{"compound": "LiO3", "space_group": "Imm2", "method": "r2SCAN", "volume [Å³ per atom]": 9, "experiment": "volume 9.78 Å³/atom (diffraction)"}
{"compound": "HgZn3S4", "space_group": "Cm", "system": "at 2 gigapascals", "method": "r2SCAN", "volume [Å³ per atom]": 21}